Simulation summary

* GaAlS3 (C2/m), (001) surface, 6.8 Å film: AM05 valence band maximum below the vacuum level 6.38 eV
* MoFe₂B₄ (No. 71), (0 0 1)-oriented surface, 18.8 Å thick film: DFT (LDA) E_vac − EF 4.77 eV
* WS₂ (No. 194), sheet, 2 monolayers: DFT-r2SCAN electron affinity (EA) 3.93 eV [measured: WS2 (R3m): electron affinity 3.62 eV (film, 1 layer, inverse photoemission with UPS)]
* In (No. 166), neutral vacancy (V_In), relative to the pure elements, supercell of 27 atoms: DFT-PBEsol formation energy E_f 0.42 eV [measured: In (I4/mmm): vacancy formation energy 0.55 eV (positron angular correlation)]
* TaInS₂ (No. 156), Br incorporated on the S sublattice (Br_S), 1-in-18 replacement: DFT-PBE (remark: doubtful: it includes the strain energy of another functional's geometry) energy of substitution 0.67 eV
* SnGe2N4 (P21/m), (010) surface, 6.4 Å film: PBE+D3 (remark: doubtful: it includes the strain energy of another functional's geometry) E_surf 1.72 J/m^2
* LaSc₂RuO₆ (No. 146), Zr incorporated on the Sc sublattice (Zr_Sc) (site 2 of 2), 25% Zr-doped: HSEsol theoretical widest gap in the density of states around EF 1.486 eV, theoretical energy of the lowest unoccupied state relative to the highest occupied state 0.781 eV, net μ_spin per cell 1 Bohr magnetons, maximum local spin moment 0.856 Bohr magnetons
* ordered Al₀.₅Ga₀.₅N (No. 156), neutral H interstitial defect (Hᵢ), 36 atoms/cell: PBE+D3(BJ) maximum local spin moment 0.295 Bohr magnetons